We ran r2SCAN+rVV10 on rhombohedral calcium bismuth iodide (Ca2BiI) (space group R-3m) and found that its volume is 35.1 Å³/atom. In experiments on Pt2Si (I4/mmm), the volume is 15.49 Å³/atom (diffraction). We ran r2SCAN on tetragonal diplatinum silicide and found that its volume is 15.4 Å³/atom. When orthorhombic rubidium lead tribromide (space group Cmcm) is calculated with r2SCAN+rVV10, the volume is 35.4 Å³/atom. When cubic zirconium rhodium antimonide (ZrRhSb) (space group F-43m) is calculated with HSE06+D3, the volume is 19.7 Å³/atom.